Computed values

vdW-DF2 gives TiHf2NbO8 (#35) (shear strain of +3% between the [001] and [100] directions) a total magnetic moment per atom of 0.08 μB/atom.
SevenNet-0 (machine-learned potential) predicts that Ag3FBr2 (#164) has an elastic constant C44 of 6.31 GPa.
DFT-PBEsol predicts that Al3C2Si (#194) has a bulk modulus B_0 of 125 GPa.
DFT-PBE gives W3MoGeSi7 (Amm2) a mean density of states in a window of roughly ±0.4 eV centred on E_F of 0.153 states/eV per atom.
MACE-MPA-0 (machine-learned potential) gives InSn (#194) (remark: doubtful) an energy per atom referenced to the C2/m structure of 79.50 meV atom⁻¹.
DFT (LDA) gives ordered ZnSn0.5Si0.5O3 (#146) (biaxially strained by +2% in the (11-20) plane) a cell volume per atom of 9.9 Å3/atom.
DFT-PBE gives Al2CTe (R3m) (-3% uniaxial strain along [1-100], other dimensions held) a strain energy E_s of 9.358 meV atom⁻¹ and a uniaxial tensile stress (negative in compression) of -4.787 GPa.
DFT-PBE gives ordered Ga0.8Al0.2P (#44) (biaxially strained by -1% in the (010) plane) a m_e* of 0.40 m₀.
DFT (r2SCAN) predicts that 15R-carborundum (biaxially strained by -1% in the (0001) plane) has a lattice constant a of 3.047 Å, a c-axis lattice parameter of 37.84 Å, a theoretical density of 3.281 g cm⁻³, an average nearest-neighbor distance of 1.870 Å, a shortest C nearest-neighbour distance of 1.869 Å and a longest C–neighbour distance in the first coordination sphere of 1.892 Å. When unstrained SiC (15R, R3m) is measured, the density is 3.21 g/cm³. When unstrained SiC (15R1 (cchch stacking), R3m) is measured, a = 3.073, c = 37.7 Å (hexagonal axes).
DFT (r2SCAN) predicts that ZnTe (P6422) has a lowest optical phonon frequency at Γ (imaginary shown as negative) of 53.02 1/cm.
DFT-PBEsol gives ferrous fluoride (#136) (remark: doubtful: the cells may differ in a second way, such as a distortion that only some of them made, so their differences needn't come from the stated change) a lowest optical phonon frequency at Γ (imaginary shown as negative) of 42.52 1/cm.
DFT-PBEsol predicts that double perovskite Ba2FeMoO6 (Fm-3m) has a mean density of states in a window of roughly ±0.2 eV centred on E_F of 0.193 states/eV per atom, a near-E_F spin polarization of -100 % and a largest atomic spin magnetic moment of 3.874 μ_B. In experiments on it, the ordered moment is 4.1 μB (for Fe, give or take 0.1, at 10 K, by neutron diffraction, on a powder).
GW (G0W0 from PBE) gives ordered Sn0.5Si0.5C (#186) (biaxially strained by -1.6% in the (0001) plane) a calculated minimum direct band gap of 2.791 eV.
DFT-PBE predicts that Au5Ag (#10) (biaxially strained by +2.4% in the (001) plane) has a mean density of states in a window of roughly ±0.2 eV centred on E_F of 0.259 states/eV per atom and a mean in-plane stress (negative in compression) of 2.687 GPa.
PBE+D3(BJ) gives rock-salt cadmium(II) sulfide (relaxed from the rocksalt structure) an E_f of -0.63 eV/atom. As measured, CdS (hexagonal, P63mc) has a formation enthalpy of -161.9 kJ/mol.
DFT-PBEsol gives ordered Ba0.5Ca0.5TiO3 (#25) an E_f of -3.18 eV/atom.
DFT-PBEsol gives La4CuInO8 (#12) an E_f of -2.68 eV/atom.
DFT-PBEsol predicts that Ru4SiPb (#187) has a mean density of states in a window of roughly ±0.2 eV centred on E_F of 1.460 states/eV per atom, a near-E_F spin polarization of -24.34 % and a largest atomic spin magnetic moment of 0.472 μ_B.
HSE06@PBE predicts that AlB5N6 (#8) (at a pressure of 16 GPa) has a calculated energy band gap of 6.00 eV.
DFT-PBE predicts that CoPtNi2Si4 (#6) (ε_[100] = +0.8%, uniaxial) has a lattice constant a of 5.278 Å, a lattice parameter b of 3.359 Å, a c-axis lattice parameter of 5.829 Å, a theoretical density of 7.774 g cm⁻³, an average nearest-neighbor distance of 2.314 Å and a shortest Pt nearest-neighbour distance of 2.375 Å.
PET-OMat-S (machine-learned potential) predicts that HfTaN2 (#187) has a cell volume per atom of 11.1 Å3/atom.
SevenNet-l3i5 (machine-learned potential) predicts that NbMoCSi (R3m) has a cell volume per atom of 13.6 Å3/atom.
DFT-PBE gives Ni4GeSi3 (R3) (-3.6% biaxial strain in the (0001) plane) a mean density of states in a window of roughly ±0.2 eV centred on E_F of 0.477 states/eV per atom, a strain energy E_s of 24.62 meV atom⁻¹ and a mean in-plane stress (negative in compression) of -8.633 GPa.
TPSS gives wurtzite-derived zinc silicon nitride a calculated minimum direct band gap of 3.761 eV.